Sc4P3Se [I4/mmm] by SevenNet-0 (machine-learned potential) (remark: without LO-TO splitting) -> highest zone-center phonon 293 cm-1
Ga3Al2AsBi4 [Imm2], on the lattice of Ga3Al2AsSb4 by PET-OMat-S (machine-learned potential) (remark: without LO-TO splitting) -> highest zone-center phonon 323 cm-1
cubic double perovskite strontium aluminum tantalate, under uniaxial strain of +1.2% in the [001] direction by DFT-PBEsol (remark: without LO-TO splitting) -> highest zone-center phonon 853 cm-1
Zr5Mo [C2/m], +1.2% biaxial strain in the (001) plane by DFT-PBEsol (remark: without LO-TO splitting) -> highest zone-center phonon 193 cm-1
Sb₄AlNAs₄ [I-4] by DFT-HSE06 (remark: without LO-TO splitting) -> highest zone-center phonon 411 cm-1
Ti3Pt4 [I4/mmm], on the lattice of Ti3Cu4 by DFT-PBEsol (remark: without LO-TO splitting) -> highest zone-center phonon 343 cm-1
ZnRhHf₄ [P4/mmm], (001) biaxial strain, ε = +3% by DFT-HSE06 (remark: without LO-TO splitting) -> highest zone-center phonon 173 cm-1
Cu₂BaP₄ [Fddd] by DFT-PBEsol (remark: without LO-TO splitting) -> highest zone-center phonon 441 cm-1
InCoPt₂ [P4/mmm], using the Pt₂AuIn cell parameters by DFT-r2SCAN (remark: without LO-TO splitting) -> highest zone-center phonon 166 cm-1
Ti2NbGe2Si4 [C222] by DFT-PBEsol (remark: without LO-TO splitting) -> highest zone-center phonon 399 cm-1
BaLa [Cmmm] by WC (remark: without LO-TO splitting) -> highest zone-center phonon 94 cm-1
orthorhombic bismuth sulfide, applied [010]–[100] shear of +3.6% by rVV10 (remark: without LO-TO splitting) -> highest zone-center phonon 280 cm-1
Ca₅SeS₃Te [Cm] by PET-MAD-S 1.6 (machine-learned potential) (remark: without LO-TO splitting) -> highest zone-center phonon 259 cm-1
phosphorus trichloride [P6₃], at p = 1.5 GPa by PET-MAD-S 1.6+D3(BJ) (machine-learned potential) (remark: without LO-TO splitting) -> highest zone-center phonon 513 cm-1
HZnOF [Pnma], applied [100]–[010] shear of +4.5% by DFT-PBEsol (remark: without LO-TO splitting) -> highest zone-center phonon 3416 cm-1
Al₃B₂As₅ [Imm2], (100) biaxial strain, ε = +1.5% by DFT-HSE06 (remark: without LO-TO splitting) -> highest zone-center phonon 601 cm-1
Pt₄CrV [Pmmm] by SevenNet-l3i5 (machine-learned potential) (remark: without LO-TO splitting) -> highest zone-center phonon 234 cm-1
orthorhombic SiS2 [Ibam], -3% uniaxial strain along [100] by PBEsol+D3(BJ) (remark: doubtful: it relaxed to a cell whose proportions differ from the given one's by over 8%; without LO-TO splitting) -> highest zone-center phonon 618 cm-1 [expt.: unstrained SiS2 (bulk chain structure of edge-sharing tetrahedra, Ibam): highest zone-centre phonon 630 cm⁻¹ (Raman)]
Ba₂N₂H [C2/c] by SevenNet-0 (machine-learned potential) (remark: without LO-TO splitting) -> highest zone-center phonon 1329 cm-1
α-PbO2-type germanium dioxide [Pbcn], applied [010]–[100] shear of +3% by DFT-r2SCAN (remark: without LO-TO splitting) -> highest zone-center phonon 825 cm-1 [expt.: unstrained GeO2 (rutile-type, P42/mnm): highest zone-centre phonon 873 cm⁻¹ (300 K, micro-Raman spectroscopy)]
Ba2HfSe4 [I4/mmm], +1.5% biaxial strain in the (001) plane, other dimensions held by PBEsol+D3(BJ) (remark: without LO-TO splitting) -> highest zone-center phonon 238 cm-1
Cd₅S₃SeTe [R3m] by DFT-PBEsol (remark: without LO-TO splitting) -> highest zone-center phonon 288 cm-1
ordered LiCl₀.₇₅Br₀.₂₅ [Pm-3m], (001) biaxial strain, ε = +1.2% by DFT-PBEsol (remark: without LO-TO splitting) -> highest zone-center phonon 320 cm-1
RbYTe2 [R3m] by DFT-PBEsol (remark: without LO-TO splitting) -> highest zone-center phonon 182 cm-1